Simulation summary

[PET-OMat-S (machine-learned potential)] Ca8Rh (space group Fm-3m, No. 225): mean atomic volume = 38.5 Å³/atom
[PET-OMat-S (machine-learned potential)] HfFe5 (space group F-43m), +2% biaxial strain in the (001) plane: mean atomic volume = 13.2 Å³/atom
[r²SCAN+rVV10] HfTaSeTe3 (space group Pm, No. 6): mean atomic volume = 27.5 Å³/atom
[r²SCAN+rVV10] chloranil (C6Cl4O2), at 1.5 GPa: mean atomic volume = 15.0 Å³/atom [experiment: C6Cl4O2 (P21/c) at ambient pressure: volume = 17.01 Å³/atom (100 K, diffraction)]
[rev-vdW-DF2] NbTi2SSe5 (space group P3m1, No. 156): mean atomic volume = 21.2 Å³/atom
[SevenNet-0 (machine-learned potential)] Co5CuTi6 (space group Cmmm, No. 65): mean atomic volume = 13.3 Å³/atom
[PBEsol] InGa6P3As4 (space group R3m, No. 160): mean atomic volume = 22.3 Å³/atom
[HSEsol] Sc4CP2 (space group I4/mmm, No. 139): mean atomic volume = 17.3 Å³/atom
[SCAN+rVV10] BaB2GeO6 (space group R-3, No. 148): mean atomic volume = 11.6 Å³/atom
[PET-MAD-S 1.6 (machine-learned potential)] orthorhombic zinc germanium dinitride, -1% axial strain in the [001] direction: mean atomic volume = 11.3 Å³/atom [experiment: unstrained ZnGeN2 (Pna21): volume = 11.40 Å³/atom (diffraction)]
[PBEsol] BaPt3Cu2 (space group P6/mmm), +2.4% uniaxial strain along [0001]: mean atomic volume = 17.8 Å³/atom
[r2SCAN] Ti2Ni4AlGa (space group P4/mmm, No. 123): mean atomic volume = 12.6 Å³/atom
[PBEsol] TaMo3O8 (space group R-3, No. 148): mean atomic volume = 10.4 Å³/atom
[rVV10] C2H4N2Se2 (space group P21/c), at 0.5 GPa: mean atomic volume = 13.0 Å³/atom
[r2SCAN] tetragonal CsO2 (space group I4/mmm): mean atomic volume = 23.1 Å³/atom [experiment: volume = 24.55 Å³/atom (diffraction)]
[rev-vdW-DF2] HfVSnS6 (space group P3m1, No. 156), FM spin arrangement: mean atomic volume = 20.8 Å³/atom
[r2SCAN] MgTaCo2 (space group Fm-3m, No. 225): mean atomic volume = 13.5 Å³/atom
[PBEsol] B2PAs (space group P3m1, No. 156), -1.2% isotropic strain within the (0001) plane: mean atomic volume = 12.3 Å³/atom
[SevenNet-0 (machine-learned potential)] CdZnTe2 (space group Amm2): mean atomic volume = 28.4 Å³/atom
[LDA] SnGeS3 (space group P-31m): mean atomic volume = 21.5 Å³/atom [experiment: SnGeS3 (P21/c): volume = 24.47 Å³/atom (diffraction)]
[r2SCAN] FeSeO (space group P2_1/c, No. 14), at 5 GPa: mean atomic volume = 11.6 Å³/atom
[PBEsol] TaNb2Ni2Al7 (space group Cm): mean atomic volume = 14.9 Å³/atom
[PET-OMat-S (machine-learned potential)] LaMn2Al5 (space group I4/mmm, No. 139): mean atomic volume = 17.6 Å³/atom
[HSE06] HfAlIr2 (space group Fm-3m, No. 225): mean atomic volume = 15.6 Å³/atom
[PBEsol] Hf2TiW3C2 (space group P3m1, No. 156): mean atomic volume = 14.6 Å³/atom
[LDA] Sr2Ca2Sb2S (space group I4/mmm, No. 139): mean atomic volume = 30.8 Å³/atom
[MACE-MPA-0 (machine-learned potential)] ZnIn2SnO6 (space group R3, No. 146): mean atomic volume = 12.5 Å³/atom
[MACE-MPA-0 (machine-learned potential)] Li4SrCS (space group P-6m2, No. 187): mean atomic volume = 18.1 Å³/atom
[MACE-MPA-0 (machine-learned potential)] Ca2LaPO6 (space group P2_1/c, No. 14): mean atomic volume = 12.6 Å³/atom
[r2SCAN] Ga2B2N3As (space group R3m): mean atomic volume = 10.7 Å³/atom
[WC] Rh2CoAl4 (space group P4/mmm, No. 123): mean atomic volume = 14.2 Å³/atom
[r2SCAN] FeIr8 (space group I4/mmm, No. 139): mean atomic volume = 14.0 Å³/atom